First-principles data

LaIn(AsO4)2 (I-4, tetragonal)
functional: r2SCAN
ε(0): 17.5

Dy3CuSiS7 (P6_3, hexagonal)
functional: r2SCAN
ε(0): 15.2

Ba2TeSe (R-3m, rhombohedral)
functional: r2SCAN and r2SCAN+rVV10
ε(0): 11.6

Mg2GaSbN4 (Pmn21)
functional: r2SCAN
ε(0): 9.1

Na(CH4ON2)Cl·H2O (C2, monoclinic)
functional: r2SCAN and r2SCAN+rVV10
ε(0): 4.3

Au3ScO6 (P-1, triclinic)
functional: r2SCAN
ε(0): 11.5

Ca3SbN (Pm-3m)
functional: r2SCAN
ε(0): 23.1

GeS (germanium(II) sulfide) (P2_12_12_1, orthorhombic)
functional: r2SCAN
ε(0): 17.2
experimental value: GeS (Pnma): static permittivity 25.1 (along c)

TiGeSe4 (Cmc2_1, orthorhombic)
functional: r2SCAN and r2SCAN+rVV10
ε(0): 14.2

ZrMo2O8 (zirconium(IV) molybdate) (C2/c, monoclinic)
functional: r2SCAN
ε(0): 13.6

SrAu2SiSe4 (I222, orthorhombic)
functional: r2SCAN and r2SCAN+rVV10
ε(0): 17.2

LuNbO4 (lutetium orthoniobate) (P2/c, monoclinic)
functional: r2SCAN
ε(0): 17.7
experimental value: LuNbO4 (C2/c): static permittivity 17.4 (ceramic, microwave frequency (GHz))